Computed values

Calculations on a nanosheet of MgSn2O3 with MACE-MPA-0 (machine-learned potential) yield a ΔEf of -1.69 eV per atom. With DFT-PBE, we obtain for ordered Hf0.2Zr0.8N (I4/m, No. 87) (+2.4% isotropic strain within the (100) plane) a c-axis lattice parameter of 4.696 Å, a density of 8.174 g cm⁻³, a mean nearest-neighbour (NN) spacing of 2.268 Å, a minimum first-shell distance around N of 2.241 Å, a maximum distance from N to its first-shell neighbors of 2.366 Å and a strain component in the direction normal to (100) of -1.339 %. With DFT (LDA), we obtain for ZrTaTe4 (P-3m1, No. 164) a density of states N(E) averaged over approximately EF ± 0.2 eV of 0.542 states/eV per atom. When SrFeO3 (Pm-3m) is measured, the ordered moment is 2.96 μB (for Fe, at 2 K, by neutron diffraction, on a single crystal). Calculations on cubic perovskite SrFeO3 (Pm-3m) (spins ferromagnetic) with DFT-PBEsol yield a density of states N(E) averaged over approximately EF ± 0.4 eV of 0.244 states/eV per atom, a spin polarisation in the vicinity of the Fermi level of -32.77 % and a largest local magnetic moment (spin contribution) of 2.780 Bohr magnetons. In experiments on GaP (F-43m), the Poisson's ratio is 0.31 (single crystal), the Knoop hardness is 8.24 GPa, the longitudinal speed of sound is 6.32 km/s (298 K), the transverse speed of sound is 3.75 km/s and the Debye temperature is 445 K (zincblende). With DFT-PBE, we obtain for zinc-blende GaP (F-43m) a VRH Poisson's ratio of 0.229, an empirical Vickers hardness estimate of 7.666 GPa, an isotropic aggregate VP of 6.008 km s⁻¹, a transverse elastic wave velocity in the polycrystal of 3.564 km s⁻¹ and an elastic-constant Debye temperature TD of 426.5 K. With EAM (force field), we obtain for Ni3Al4 (C2/m, No. 12) (-2.4% isotropic strain within the (100) plane) a ΔE vs. the undeformed cell of 10.23 meV atom⁻¹ and an avg. in-plane stress (+ = tension) of -5.082 GPa. When HgS (F-43m) is measured, the volume is 25.05 Å³/atom (diffraction). Calculations on wurtzite HgS (P63mc) with Stillinger-Weber (force field) yield an average volume per atom of 25.1 Å³/atom. With DFT-PBE, we obtain for Ir5CoAl6 (Cmmm, No. 65) (-1% strain applied along the [100] axis) a density of states N(E) averaged over approximately EF ± 0.4 eV of 0.254 states/eV per atom, a spin polarisation in the vicinity of the Fermi level of 25.04 %, a largest local magnetic moment (spin contribution) of 0.641 Bohr magnetons, a ΔE vs. the undeformed cell of 1.277 meV atom⁻¹ and a longitudinal stress in uniaxial tension (+) or compression (−) of -3.009 GPa. Calculations on Cd2Zn3S4Se (R3m, No. 160) (at p = 1.5 GPa) with r2SCAN+rVV10 yield a theoretical Eg^dir of 1.741 eV. With MACE-MPA-0 (machine-learned potential), we obtain for TiHfCN (Pm, No. 6) (uniaxially strained by +1.6% along [001], zero transverse strain) a ΔE vs. the undeformed cell of 4.292 meV atom⁻¹ and a longitudinal stress in uniaxial tension (+) or compression (−) of 7.581 GPa. Calculations on Cs4Cr2S5 (Cm, No. 8) with DFT-PBEsol (remark: doubtful) yield a hole effective mass (harmonic mean over directions) of 4.313 m0. With vdW-DF2, we obtain for K5NaTe3 (P-62m, No. 189) a ΔEf of -1.03 eV per atom.